Computed values

rhombohedral KLuO2 (space group No. 166), (11-20)-oriented surface, 5.0 Å film | GAM | calculated E_g (direct) 1.461 eV
Ta3V2Mo3 (space group Immm) | SevenNet-0 (machine-learned potential) (remark: without LO-TO splitting) | maximum zone-center phonon frequency (no LO-TO splitting) 227 cm^-1
monoclinic Ag2HgGeS3Te (space group No. 8), chlorine replacing tellurium, 1 in 4 | HSE06 | energy of substitution 0.08 eV
TaNb6Mo2 (space group C2/m), (001) surface, 9.2 Å film | HSE06 (remark: doubtful: it includes the strain energy of another functional's geometry) | surface energy σ 2.53 J m-2
monoclinic CaZnSb2 (space group No. 12), gallium replacing zinc, 1 in 8 | LDA | calculated energy separation between the highest filled and lowest empty states 0.000 eV
tetragonal NpPd2Ge2 (space group No. 139), (100)-oriented surface, 8.2 Å film | LDA | spin polarisation in the vicinity of the Fermi level 74.30 %
triclinic ordered MoVS3.5Se0.5 (space group No. 1), bromine replacing sulfur (site 1 of 7), 1 in 14 | r²SCAN+D3(BJ) | density of states N(E) averaged over approximately E_F ± 0.4 eV 0.417 states/eV per atom
hexagonal Hf6PdIn2 (space group No. 189), tin replacing indium, 1 in 6 | r2SCAN | unit cell dimension a 8.070 Å | length of lattice vector c 3.400 Å | ⟨d⟩ from the doped site to its 11 NNs 3.089 Å | volume change per atom -0.124 %
α-divanadium pentoxide, (100)-oriented surface, 3.5 Å film | r²SCAN+D3(BJ) | conduction band minimum below the vacuum level 5.22 eV; vs experimental value: V2O5 (Pmmn): electron affinity 6.46 eV
monoclinic MgHg6Te7 (space group No. 8), selenium replacing tellurium (site 7 of 7), 1 in 21 | PBEsol | energy of substitution -0.06 eV
hexagonal V4ZnC2S (space group No. 187) | PET-MAD-S 1.6 (machine-learned potential) | C44 120.4 GPa | Poisson's ratio (Hill) 0.217 | polycrystalline P-wave velocity 7.019 km s⁻¹ | polycrystalline transverse sound velocity 4.219 km s⁻¹ | θ_D^el 614.6 K
tetragonal Ta2NbRu2Cu (space group No. 99) | r2SCAN | V/N 15.6 Å3/atom
trigonal CoCu3In6 (space group No. 156), (11-20)-oriented surface, 6.7 Å film | r2SCAN | work function 4.41 eV
orthorhombic CaTi2O4 (space group No. 63), rhenium replacing titanium, 1 in 12 | optB88-vdW (remark: doubtful: it includes the strain energy of another functional's geometry) | energy of substitution 5.41 eV
trigonal VMo2CrN4 (space group No. 156) | PBEsol | bulk modulus K 373 GPa
LaCr4Se8 (space group R-3m), Mn substituting for Cr (site 2 of 2), 1 in 8 | LDA (remark: doubtful: it includes the strain energy of another functional's geometry) | energy of substitution 0.09 eV
orthorhombic diantimony tritelluride (space group No. 43), (110)-oriented surface, 9.5 Å film | PBEsol | ionisation energy 4.54 eV
monoclinic Ni3AgSn3 (space group No. 8), (010)-oriented surface, 8.2 Å film | WC (remark: doubtful: it includes the strain energy of another functional's geometry) | surface energy σ 1.31 J m-2
Zn2Cd2SSe2Te (space group Amm2) | PET-OMAD-S (machine-learned potential) | ΔH_f -0.55 eV per atom
orthorhombic Au8AgIn2 (space group No. 71), (001)-oriented surface, 5.9 Å film | r2SCAN (remark: doubtful) | work function 4.72 eV
rhombohedral Cs4ZnAs2 (space group No. 166), (11-20)-oriented surface, 12.3 Å film | r2SCAN | ionisation energy 2.26 eV
monoclinic ordered Mg0.25Zn0.75S (space group No. 8), (010)-oriented surface, 7.7 Å film | PBEsol | calculated E_g (direct) 2.809 eV; vs experimental value: Mg0.25Zn0.75S (alloy, P63mc): band gap 3.95 eV (film, 300 K, optical transmission)
trigonal Co2Pd3Ni (space group No. 156), (11-20)-oriented surface, 5.3 Å film | EAM (force field) | surface energy σ 1.83 J m-2
Ag2N2C2SO (space group Pm) | r²SCAN+D3(BJ) | bulk modulus K 20 GPa
tetragonal Zr3Pd5 (space group No. 123) | BEEF-vdW | density of states N(E) averaged over approximately E_F ± 0.2 eV 0.596 states/eV per atom
Mg2NF (space group I41/amd) | r2SCAN | V/N 10.9 Å3/atom; vs experimental value: volume 11.00 Å³/atom (diffraction)
tetragonal ZrW2MoN2 (space group No. 99) | r2SCAN | unit cell dimension a 3.034 Å | length of lattice vector c 8.413 Å
rhombohedral ordered Mg0.4Zn0.6Se0.8Te0.2 (space group No. 160), (11-20)-oriented surface, 6.2 Å film | PBEsol | surface energy σ 0.38 J m-2
tetragonal V2MoSi (space group No. 131) | HSE06 | calculated bandgap energy 0.00 eV
tetragonal RhGa4 (space group No. 114), (001)-oriented surface, 6.5 Å film | PBEsol | density of states N(E) averaged over approximately E_F ± 0.2 eV 0.529 states/eV per atom
cubic Y2FeGa6 (space group No. 225), (111)-oriented surface, 4.9 Å film | HSE06 | calculated bandgap energy 0.00 eV
orthorhombic strontium zincate (space group No. 62), (100)-oriented surface, 14.5 Å film | HSE06 (remark: doubtful: the cells may differ in a second way, such as a distortion that only some of them made, so their differences needn't come from the stated change) | calculated E_g (direct) 2.476 eV; vs experimental value: SrZnO2 (Pnma): band gap 3.95 eV (nanostructure, optical absorption edge)